First-principles data

GaBAs2 (R3m, #160) | DFT (PBE) | volumetric mass density 5.122 g/cm3 | ⟨dNN⟩ 2.196 Å | a-axis lattice constant 3.729 Å | unit cell dimension c 18.60 Å | average distance from the As site to the atoms in its nearest-neighbour shell 2.260 Å
cubic Laves phase ZrW2, (001) in-plane biaxial strain of -3.6%, no out-of-plane cell relaxation | PW91 (remark: without LO-TO splitting) | maximum zone-center phonon frequency (no LO-TO splitting) 302 1/cm
Nd2CuO4 (I4/mmm, #139) | DFT (PBE) | volumetric mass density 7.569 g/cm3 | ⟨dNN⟩ 2.080 Å | a-axis lattice constant 3.768 Å | unit cell dimension c 12.86 Å | mean distance d_avg of the 4 nearest atoms from the Cu site 1.884 Å [expt.: density 7.3 g/cm³ (tetragonal), a = 3.942, c = 12.12 Å (tetragonal)]
WMoIrPt (Pmm2), +1% uniaxial strain along [001] | SCAN | cell volume per atom 15 Å3/atom
SbPt7 (Fm-3m, #225) | DFT (PBE) (remark: doubtful: it includes the strain energy of another functional's geometry) | heat of formation -0.1 eV atom⁻¹
3C-SiC (F-43m, #216), [001] axis strained uniaxially by -2.4% | RPBE (remark: without LO-TO splitting) | maximum zone-center phonon frequency (no LO-TO splitting) 779 1/cm [expt.: unstrained SiC (3C (zinc blende), F-43m): highest zone-centre phonon 797.5 cm⁻¹ (292 K, FTIR reflectance)]
ε-In2S3, (10-10) biaxial strain, ε = +2% | PET-OMat-S+D3(BJ) (machine-learned potential) | ΔE vs. the undeformed cell 5.798 meV per atom | mean in-plane stress (negative in compression) 2.085 GPa
WMoSe4, sheet, uniaxially strained in-plane by +2.25%, normal to a shortest lattice vector, remaining dimensions unchanged | MACE-MPA-0 (machine-learned potential) (remark: without LO-TO splitting) | maximum zone-center phonon frequency (no LO-TO splitting) 312 1/cm
In8GeSiO16 (P-1, #2), at 4 GPa | MACE-MPA-0+D3(BJ) (machine-learned potential) | cell volume per atom 13 Å3/atom
FeCoB2 (Imma) | DFT (PBEsol) | heat of formation -0.4 eV atom⁻¹
WMo3S4Te4 (Pm) | DFT-LDA | DOS within ~0.4 eV of EF 0.355 states/eV per atom
Cs2Al2SO3 (R-3m, #166), (0001) biaxial strain, ε = +0.75% | DFT (PBE) | effective mass of electrons 0.34 mₑ
Li3Ge (Fm-3m, #225) | DFT (PBEsol) | lowest optical-branch frequency at the BZ center (negative for an imaginary mode) 226.8 1/cm
Mn2SeTe (P3m1, #156) | HSE06 hybrid DFT (remark: not the ground state) | net magnetization 2.5 μB/atom
NaLaPb2O6 (I-42m, #121), fixed NaLaSn2O6 cell | HSE06@PBE | computed minimum direct band gap 1.274 eV
FePtNi (P3m1, #156), (0001) biaxial strain, ε = +2% | DFT (PBEsol) | strain along the (0001) plane normal -1.356 %
SnSiGe2 (P-4m2, #115) | r2SCAN meta-GGA | isotropic Poisson ratio (VRH) 0.217 | hardness (Vickers, empirical estimate) 7.099 GPa | polycrystalline P-wave velocity 5.155 km s⁻¹ | isotropic aggregate VS 3.097 km s⁻¹ | Debye temperature derived from elastic moduli 350.0 K
Cs2LiYCl6 (Fm-3m, #225), at 4 GPa | DFT (PBEsol) | computed E_gap 4.7 eV [expt.: Cs2LiYCl6 (Fm-3m) at ambient pressure: band gap 7.5 eV (estimate from optical spectroscopy)]
HfSiC2 (P63mc, #186) | r2SCAN meta-GGA | heat of formation -0.2 eV atom⁻¹
YRu3Si2 (P6/mmm), -1.5% biaxial strain in the (11-20) plane | DFT (PBEsol) | cell volume per atom 15 Å3/atom
Al4Hf3C6 (R-3m, #166) | PBE+rVV10L | computed E_gap 0.0 eV
Fe2CoPd (R3m, #160) | PET-OMat-S (machine-learned potential) | cell volume per atom 13 Å3/atom
PbSi4C5 (P3m1, #156) | GFN1-xTB (tight binding) | hole effective mass (harmonic mean over directions) 1.532 mₑ
ZrWGa6 (C2/m, #12), (010) in-plane biaxial strain of +2%, no out-of-plane cell relaxation | DFT (PBE) | ⟨dNN⟩ 2.731 Å | min. W–1NN distance 2.697 Å | longest W bond length in the first coordination shell 2.988 Å